First-principles data

With LDA, we obtain for As substituting for Si in stishovite (SiO2) (P42/mnm) (1 in 8) a substitution energy E<sub>sub</sub> of 6.96 eV.

With PBEsol+U, we obtain for the V<sub>O</sub><sup>0</sup> defect (site 3 of 4) in strontium calcium uranium oxide (SrCaU<sub>2</sub>O<sub>8</sub>) (P2/m) (periodic cell with 24 atoms) a M<sub>tot</sub> per cell of 2 Bohr magnetons and a maximum spin magnetic moment on a single atom of 0.823 Bohr magnetons.

With r2SCAN+rVV10, we obtain for a neutral S vacancy in Pd2Te2SeS (P21) (24-atom cell, from the pure elements) an E<sub>form</sub> of 2.17 eV.

With HSE06, we obtain for In substituting for Mo in MoO3-II (P21/m) (1 in 8) a calculated largest energy gap near the Fermi level of 2.160 eV, a calculated gap between the highest occupied and lowest unoccupied levels of 2.160 eV, a M<sub>tot</sub> per cell of 3 Bohr magnetons and a maximum spin magnetic moment on a single atom of 1.605 Bohr magnetons. In experiments on undoped MoO3 (orthorhombic alpha-MoO3, Pnma), the band gap is 3.2 eV.

Calculations on the V<sub>Zr</sub><sup>0</sup> defect (site 1 of 2) in zirconium tantalum tungsten carbide (Zr<sub>2</sub>TaWC<sub>4</sub>) (P2/m) (32-atom supercell, elemental reference states) with r2SCAN yield an E<sub>form</sub> of 5.40 eV.

With r2SCAN+rVV10, we obtain for a 2D sheet of MnAsS<sub>4</sub> (C2/m) (2L) a net spin moment of 0.38 μB per atom.

With WC, we obtain for ordered Ba<sub>0.5</sub>Sr<sub>0.5</sub>Al(110) (Cmcm) (d<sub>slab</sub> = 13.1 Å) a WF of 2.70 eV.

With vdW-DF3-opt1, we obtain for the (100) surface of BiF3 (Pnma) (9.8 Å film) an E<sub>vac</sub> − E<sub>VBM</sub> of 7.82 eV.

With HSE06+D3(BJ), we obtain for a sheet of TaCoTe2 (P21/c) (2 layers) a calculated E<sub>g</sub> of 0.00 eV.

Calculations on the (100) surface of WFe2Ni (I-4m2) (3.6 Å film) with HSEsol yield an average DOS within approximately ±0.2 eV of the Fermi level of 0.377 states/eV per atom, a spin polarisation near the Fermi level of -22.40 % and a maximum spin magnetic moment on a single atom of 3.354 Bohr magnetons.

With r2SCAN+rVV10, we obtain for lithium platinum oxide (Li<sub>2</sub>PtO<sub>3</sub>) (C2/m) a conduction-band effective mass of 1.26 m_0.

Calculations on NiAgCu2 (R-3m) with r2SCAN yield a bulk modulus of 153 GPa.

Calculations on manganese ruthenium cobalt silicide (MnRuCoSi) (F-43m) with r2SCAN (remark: doubtful: it includes the strain energy of another functional's geometry) yield a heat of formation of -0.48 eV per atom.

Calculations on the Pt<sub>Pd</sub> defect in titanium palladium silicide (TiPdSi) (Pnma) (on 1 of 8 sublattice sites) with GAM yield a substitution energy E<sub>sub</sub> of -0.53 eV.

Calculations on the (010) facet of scandium silver fluoride (ScAgF<sub>4</sub>) (P2<sub>1</sub>/c) (d<sub>slab</sub> = 10.3 Å) with HISS yield an E<sub>vac</sub> − E<sub>VBM</sub> of 8.38 eV.

With HSE06, we obtain for the (11-20) facet of thallium nickel gallium fluoride (TlNiGaF<sub>6</sub>) (P312) (d<sub>slab</sub> = 7.8 Å) a net spin moment of 0.22 μB per atom.